formula  space group  theory  volume [A^3/atom]  experiment
orthorhombic V3C  Pnma  r2SCAN+rVV10  10.8  -
tetragonal RhNi4  I4/m  DFT-r2SCAN  11.3  -
tetragonal Sc2BiO  P4/nmm  r2SCAN+rVV10  18.5  -
monoclinic Zr5NO2  C2/c  DFT-PBEsol  14.6  -
orthorhombic Ta2RuCo2Ni3  Amm2  r2SCAN+rVV10  12.3  -
orthorhombic Co2FeNi  Pmm2  DFT-PBEsol  10.5  -
Bi2Te2Se  C2/m  PET-OMAD-S+D3(BJ) (machine-learned potential)  29.8  -
orthorhombic SrO3  Aea2  PET-OMAD-S (machine-learned potential)  14.0  -
orthorhombic ordered Mg0.5Cd0.5S  Pmc2_1  DFT-PBEsol  23.6  -
monoclinic ordered ZnTe0.375Se0.625  Cm  r2SCAN+D3(BJ)  24.8  -
monoclinic Ga4B2N4AsP  Cm  DFT-r2SCAN  11.9  -
tetragonal CaPd2Au4  I4/mmm  r2SCAN+SOC  18.4  -
monoclinic Ag2AlGaS2Te2  C2  AM05  25.5  -
tetragonal CaPbMo2O8  I-4  mBEEF  14.4  -
orthorhombic Ta3HfO8  Pmmm  DFT-PBEsol  11.9  -
cubic Nb6SnPb  Pm-3  DFT-PBEsol  18.4  -
monoclinic BeMg2Te2Se  Cm  PET-OMAD-S (machine-learned potential)  27.0  -
monoclinic AlGaS2Te  Cm  PET-OMat-S (machine-learned potential)  25.7  -
monoclinic Sc6PAs5  C2/m  DFT-r2SCAN  20.2  -
orthorhombic CZTS  Pmn2_1  PET-OMAD-S (machine-learned potential)  19.4  Cu2ZnSnS4 (I-4): volume = 20.02 Å³/atom (293 K, diffraction)
tetragonal Ni2AuCu  I-4m2  DFT-PBEsol  12.3  -
InSbSTe2  Pm  HSE06+D3  28.8  -
rhombohedral AuInO2  R-3m  DFT-PBEsol  14.7  -
tetragonal MgZn4S3Se2  I-4m2  PET-OMat-S (machine-learned potential)  22.1  -